Computed values

Formula	Space group	Method	Result	experimental value
Ti2CSe	No. 194	r2SCAN	electric field gradient (EFG) Vzz at selenium nuclei 5.26 ×10²¹ V/m²; EFG asymmetry (Se) 0.00	-
Ba2H2BrCl	No. 99	r2SCAN	ab-plane hole mass 4.9 m0; effective hole mass along the crystallographic c axis 0.60 m0	-
Hf3Au4Ge2	P-62m	r2SCAN	unscreened Drude ħω_p 2.62 eV; minimum Drude plasma frequency over polarization directions 2.29 eV; lowest plasmon energy 13.23 eV; solar absorptance at zero transmittance 50 %; T_vis of a 10 nm film 23 %; width of the hyperbolic region 0.00 eV	-
GdZn12	No. 139	r2SCAN	ħω_p 5.09 eV; square root of the mean-square Fermi velocity 9.20 ×10⁵ m/s; product of electrical resistivity ρ and carrier mean free path λ 18.7 ×10⁻¹⁶ Ω m²; lowest plasma frequency ωp 4.31 eV; plasma frequency along the direction where it is highest 6.37 eV; ρλ along the most favorable axis 12.8 ×10⁻¹⁶ Ω m²	-
Ru4AuAl5	No. 123	r2SCAN	volume-specific absorption cross-section σ_abs/V of a small sphere in H₂O (400–700 nm) 20 μm²/μm³; volume-specific absorption cross-section σ_abs/V of a small sphere in H₂O (700–1350 nm) 9.5 μm²/μm³	-
K4TiS4	P42/nmc	r²SCAN+rVV10	density-of-states mass of conduction electrons 6.8 m0; effective DOS Nc (T = 300 K) 4.5e+20 cm^-3; E_CB2 − E_CB1 0.00 eV; hole effective mass mp* 4.9 m0; hole DOS effective mass 4.4 m0; VB effective density of states at 300 K 2.3e+20 cm^-3	-
CsFeP2S7	C2	r²SCAN+rVV10 shifted to the HSE06 gap	RI (long-wavelength limit) 2.29; ion-clamped dielectric constant 5.26; optical constant n at 589 nm 2.53; long-wavelength refractive-index anisotropy 0.221; birefringence at 589 nm 0.404; direct optical absorption onset E_onset at 1 μm⁻¹ 2.24 eV	-
SrIn2CrF8	P-1	r²SCAN+U	average volume per atom 15.1 Å^3/atom	-
Fr2MgF4	I4/mmm	r2SCAN	ΔE(VB1–VB2) 0.00 eV	-
LaMnGeO5	No. 2	r²SCAN+U	4s orbital population per Ge atom (occupied states) 0.5; band center ε_4s − E_VBM of occupied Ge states -7.81 eV; 4p orbital population per Ge atom (occupied states) 0.9; band center ε_4p − E_VBM of occupied Ge states -4.88 eV; 2p orbital population per O atom (occupied states) 5.0; band center ε_2p − E_VBM of occupied O states -3.15 eV	-
Co2AlSi2	P-3m1	r2SCAN	volume-specific absorption cross-section σ_abs/V of a small sphere in H₂O (400–700 nm) 15 μm²/μm³; volume-specific absorption cross-section σ_abs/V of a small sphere in H₂O (700–1350 nm) 8.2 μm²/μm³	-
TlBi(SeO4)2	No. 148	r2SCAN	electric field gradient (EFG) Vzz at thallium nuclei 5.01 ×10²¹ V/m²; EFG asymmetry (Tl) 0.00; electric field gradient (EFG) Vzz at bismuth nuclei -3.19 ×10²¹ V/m²; EFG asymmetry (Bi) 0.00; absolute value of eQV_zz/h at the bismuth nucleus 32.5 MHz; highest-frequency Bi NQR line 5.42 MHz	-
Rh2MnSb	I4/mmm	r2SCAN	site-projected magnetic moment of Rh 0.25 Bohr magnetons; site-projected magnetic moment of Mn 3.97 Bohr magnetons	-
Sr3UO6	No. 14	r2SCAN	average volume per atom 16.2 Å^3/atom	volume 16.09 Å³/atom (diffraction)
ScNbSi2O8	I-4m2	HSE06	computed lowest direct bandgap 4.69 eV; computed band gap with SOC 4.49 eV	-
LaYCu2Bi4	P4mm	r²SCAN+rVV10	formation energy -0.57 eV per atom	-
Ti5WIn2	No. 139	r2SCAN	bulk modulus K 128 GPa	-
A15 Nb3Os	-	r2SCAN	shear elastic modulus 93.6 GPa; Young's modulus 248 GPa; Poisson ratio (ν) 0.33; mass density 11.4 g cm⁻³; bulk modulus (K) 237 GPa; universal elastic anisotropy index 0.76	density 11.59 g/cm³
RhRuF6	No. 148	r2SCAN	mean Ru spin magnetic moment including the spin polarization it induces 1 Bohr magnetons	-
UCuSb2	No. 11	r2SCAN	ħω_p 3.69 eV; square root of the mean-square Fermi velocity 5.55 ×10⁵ m/s; product of electrical resistivity ρ and carrier mean free path λ 27.4 ×10⁻¹⁶ Ω m²; lowest plasma frequency ωp 1.71 eV; plasma frequency along the direction where it is highest 4.40 eV; ρλ along the most favorable axis 21.9 ×10⁻¹⁶ Ω m²	-
La2Ni2O5	C2/c	r²SCAN+U	avg. Bader vol. (La) 18.0 Å^3; avg. Bader vol. (Ni) 10.1 Å^3; avg. Bader vol. (O) 11.7 Å^3	-
Au2AsTe	No. 8	r²SCAN+rVV10	ħω_p 4.23 eV; square root of the mean-square Fermi velocity 7.16 ×10⁵ m/s; product of electrical resistivity ρ and carrier mean free path λ 21.5 ×10⁻¹⁶ Ω m²; lowest plasma frequency ωp 2.01 eV; plasma frequency along the direction where it is highest 5.61 eV; ρλ along the most favorable axis 12.6 ×10⁻¹⁶ Ω m²	-
MgAg2ZnGa	P3m1	r2SCAN	formation energy -0.05 eV per atom	-
RbNaRhCl6	No. 149	r²SCAN+rVV10	energy above the convex hull 99 meV/atom; cohesive energy Ec 3.10 eV per atom; mass density 2.64 g cm⁻³	-